DFT results

| Crystal | Symmetry | System | Method | Remark | Computed Eg [eV] | lab value |
|---|---|---|---|---|---|---|
| TiWTe3Se | - | 2D sheet | DFT-PBE | - | 0.00 | - |
| monoclinic TiZrGe2Si2 | C2 | (100) face, thickness t = 10.9 Å | optB86b-vdW | - | 0.00 | - |
| triclinic yttrium tantalum niobium oxide (Y2TaNbO8) | P1 | - | HSE06@PBE | - | 4.71 | - |
| cubic ZrOS | - | (001) face, thickness t = 8.5 Å | HSE06@PBE | - | 3.25 | - |
| cubic ruthenium germanide (RuGe) | Pm-3m | (110) face, thickness t = 12.7 Å | hybrid DFT (HSE06) | - | 0.00 | bulk RuGe (B20 cubic, P213): band gap = 0.15 eV (ceramic, electrical resistivity) |
| B2 W0.5Mo0.5 | Pm-3m | - | DFT-PBE | - | 0.00 | - |
| B3AlN4 | P3m1 | (11-20) surface, 4.0 Å film | DFT (LDA) | - | 1.58 | - |
| titanium silicide (TiSi2) | - | (001) slab, t ≈ 11 Å, outermost Ti atoms replaced with V | DFT (LDA) | - | 0.00 | - |
| trigonal indium gallium arsenide (In2GaAs3) | P3m1 | (11-20) face, thickness t = 8.4 Å | DFT-PBE | - | 0.99 | - |
| trigonal intermetallic CoAgAl | P3m1 | (11-20) face, thickness t = 5.6 Å | DFT (r2SCAN) | - | 0.00 | - |
| monoclinic BiSbSeTe2 | Pm | - | hybrid DFT (HSE06) | - | 0.37 | - |
| tetragonal niobium tungsten chromium phosphide (NbW2CrP2) | P4mm | (110) face, thickness t = 6.8 Å | PBE+rVV10L | doubtful | 0.00 | - |
| tetragonal KRbBrI | P4/mmm | (110) face, thickness t = 3.5 Å | HSE03 | - | 4.66 | - |
| Si-III | - | (001) face, 13.3-Å-thick slab passivated with hydrogen | rev-vdW-DF2 | - | 0.17 | bulk Si (Ia-3): band gap = 0.03 eV (far-infrared transmission) |
| CsCl-type MoTa | - | - | DFT-PBEsol | - | 0.00 | - |
| monoclinic GeSiN2O | Cc | (010) face, thickness t = 11.2 Å | HSE06@PBE | - | 3.89 | - |
| CuPt-ordered In0.5Al0.5P | R3m | (11-20) face, thickness t = 10.1 Å | HSE06@PBE | - | 1.78 | In0.5Al0.5P (zincblende random alloy, F-43m): smallest direct gap = 2.6 eV (film, low-temperature optical absorption) |
| trigonal B2PSb | P3m1 | (11-20) face, thickness t = 3.5 Å | revPBE | - | 0.87 | - |
| monoclinic ordered GaSe0.25S0.75 | Cm | 2D sheet, 2 ML | HSE03 | - | 2.65 | - |
| monoclinic MoW2Si3Ge3 | C2 | - | DFT-PBE | - | 0.00 | - |
| wurtzite GaN | P63mc | (10-10) face, thickness t = 8.3 Å | DFT (r2SCAN) | - | 2.11 | bulk GaN (wurtzite, P63mc): band gap = 3.5 eV |
| monoclinic Te2GeO6 | P21/c | - | HSE06@PBE | - | 5.18 | - |
| monoclinic magnesium zinc oxide (Mg5ZnO6) | C2/m | (100) face, thickness t = 19.2 Å | DFT-PBE | - | 3.09 | - |
| rhombohedral ZnSiCS | R3m | 2D sheet, 1L | DFT (LDA) | - | 0.00 | - |